{"compound": "shandite-type SnInCo₃S₂", "system": "Sb_Sn, on 1 of 4 sublattice sites", "method": "PBE", "remark": "doubtful: it includes the strain energy of another functional's geometry", "substitutional energy [eV]": 0.43}
{"compound": "VS₂", "space_group": "P3̄m1", "system": "sheet, 3L", "method": "PBE+D3(BJ)", "nearest-neighbor distance averaged over all atoms [Å]": 2.332, "distance between the outermost atomic planes [Å]": 14.17, "average interlayer spacing [Å]": 5.608}
{"compound": "FeSi-type AlPt", "system": "(001)-oriented surface, 4.9 Å thick", "method": "PBEsol", "vacuum work function [eV]": 4.80}
{"compound": "ZrSe₂", "space_group": "P6₃/mmc", "system": "sheet, 3L", "method": "PBE+D3(BJ)", "conduction band minimum below the vacuum level [eV]": 5.66, "experiment": "ZrSe2 (P-3m1): electron affinity 5.02 eV ((001) face, photoemission threshold minus known band gap)"}
{"compound": "alpha-GeSe", "system": "sheet, 4L", "method": "HSE06@PBE", "calculated band gap [eV]": 1.30, "experiment": "GeSe (Pnma): band gap 1.26 eV (nanostructure, 4 layers, diffuse reflectance)"}
{"compound": "3R-GaSe", "system": "sheet, 4L", "method": "HSE06@PBE", "calculated direct gap Eg,dir [eV]": 1.821, "experiment": "GaSe (R3m): band gap 2.3 eV (film, doped, 3 layers, 77 K, Scanning tunnelling spectroscopy)"}
{"compound": "ordered Zr₀.₅Ti₀.₅Si", "space_group": "Pmn2₁", "system": "(100)-oriented surface, 5.6 Å thick", "method": "LDA", "mean density of states in a window of roughly ±0.2 eV centred on EF [states/eV per atom]": 0.570}
{"compound": "chalcopyrite ZnGeP2", "space_group": "I-42d", "system": "(110) surface, 5.8 Å film", "method": "HSE06", "conduction band minimum below the vacuum level [eV]": 4.95, "experiment": "ZnGeP2 (I-42d): electron affinity 3.58 eV"}
{"compound": "GeSi2N4", "space_group": "Pm", "system": "C substituting for N (site 4 of 8), 1 in 16", "method": "rVV10", "net spin magnetization integrated over the cell [Bohr magnetons]": 1, "largest atomic spin magnetic moment [Bohr magnetons]": 0.357}
{"compound": "hexagonal Gd₂O₃", "space_group": "P3̄m1", "system": "(0001)-oriented surface, 11.9 Å thick", "method": "PBE", "largest atomic spin magnetic moment [Bohr magnetons]": 6.772}
{"compound": "AlZr₂N MAX phase", "system": "Sn_Al, on 1 of 8 sublattice sites", "method": "PBE", "a [Å]": 3.254, "cell parameter along the c axis [Å]": 14.48, "mean dopant–neighbour distance over the 12 closest atoms [Å]": 3.139, "relative change in mean atomic volume [%]": 0.608}
{"compound": "Pb₃SnSe₂Te₂", "space_group": "C2/m", "system": "(100)-oriented surface, 14.4 Å thick", "method": "vdW-DF-C09", "remark": "doubtful: it includes the strain energy of another functional's geometry", "surface energy γ [J m-2]": 0.57}
{"compound": "CaSi", "system": "(100) film, ≈11 Å thick, Ca → Y substitution at the outermost Ca sites", "method": "LDA", "vacuum work function [eV]": 3.94}
{"compound": "Zn₂CdS₂Se", "space_group": "P3m1", "method": "PBEsol", "a [Å]": 3.935, "cell parameter along the c axis [Å]": 9.852}
{"compound": "Al₂InScN₄", "space_group": "I4̄", "system": "neutral V_Sc, relative to the pure elements, supercell of 32 atoms", "method": "PET-OMat-S (machine-learned potential)", "E_f [eV]": 8.53}
{"compound": "SnCaF₂I₂", "space_group": "P4mm", "method": "HSE06@PBE", "calculated direct gap Eg,dir [eV]": 2.999}
{"compound": "CsCl-type CoHf", "system": "(110)-oriented surface, 4.5 Å thick", "method": "PET-OMat-S (machine-learned potential)", "surface energy γ [J m-2]": 1.51}
{"compound": "trirutile Ta₂MgO₆", "system": "(100)-oriented surface, 9.5 Å thick", "method": "PBEsol", "surface energy γ [J m-2]": 1.21}
{"compound": "Pd2Ga", "space_group": "Pnma", "method": "PBE", "mean density of states in a window of roughly ±0.4 eV centred on EF [states/eV per atom]": 0.387}
{"compound": "ZnBeO₂", "space_group": "P3m1", "system": "Sb_Zn (site 1 of 3), on 1 of 12 sublattice sites", "method": "PBE", "remark": "doubtful", "net spin magnetization integrated over the cell [Bohr magnetons]": 0.117, "largest atomic spin magnetic moment [Bohr magnetons]": 0.015}
{"compound": "PtAg", "space_group": "P4/mmm", "method": "PBEsol", "orientationally averaged unscreened plasma frequency [eV]": 6.890, "bare in-plane plasma frequency ωp,ab [eV]": 7.604, "Drude plasma frequency for light polarized along c [eV]": 5.175, "ρ × λ (directional average) [10⁻¹⁶ Ω m²]": 8.232, "ab-plane ρ × λ [10⁻¹⁶ Ω m²]": 6.721, "bulk resistivity × MFP, c direction [10⁻¹⁶ Ω m²]": 14.96}
{"compound": "Ba₂S₃", "space_group": "I4₁md", "system": "(110)-oriented surface, 8.3 Å thick", "method": "HSE06", "calculated band gap [eV]": 3.17}
{"compound": "Cu2O", "space_group": "Pn-3m", "system": "Cd substituting for Cu, 1 in 16", "method": "PBEsol", "calculated width of the largest electronic gap close to EF [eV]": 0.339, "calculated occupied-unoccupied gap [eV]": 0.000, "experiment": "undoped Cu2O (Pn-3m): band gap 2.17 eV (0 K, direct)"}
{"compound": "PtIrSi₂", "system": "(100) film, slab thickness of about 7 Å, indexed in the ordered cell, Ir atoms nearest the surface replaced with Ru", "method": "HSE06", "calculated band gap [eV]": 0.00}